Calculated properties

formula; space group; case; theory; remark; result; lab value
HfSiO4; I41/amd; (110) face, film thickness 4.6 Å; PBE0@PBE; -; calculated bandgap 6.56 eV; bulk HfSiO4 (amorphous): band gap = 6.0 eV
OsSe2; Pa-3; neutral Os vacancy, 24-atom cell, Os-rich; rev-vdW-DF2; doubtful: it includes the strain energy of another functional's geometry; formation energy 1.29 eV; -
InGa2Al3P6; P1; -; DFT (PBEsol); -; calculated bandgap 1.36 eV; -
BAlP2; R3m; (11-20) surface, 5.3 Å film; PBE+D3; -; VBM depth below vacuum 4.57 eV; -
xenotime YPO4; I41/amd; (110) face, film thickness 7.3 Å; SevenNet-l3i5 (machine-learned potential); -; specific surface energy 0.85 J/m^2; -
RuNbO4; Cmmm; -; DFT (PBEsol); -; volume 11.0 A^3/atom; -
rosiaite-type CaSb2O6; -; (11-20) face, film thickness 5.3 Å; DFT (PBEsol); -; specific surface energy 1.29 J/m^2; -
1T-GeI2; -; two-dimensional crystal, number of layers: 2; PBE0@PBE; -; calculated smallest direct gap 3.581 eV; bulk GeI2 (P-3m1): band gap = 2.59 eV (optical measurement)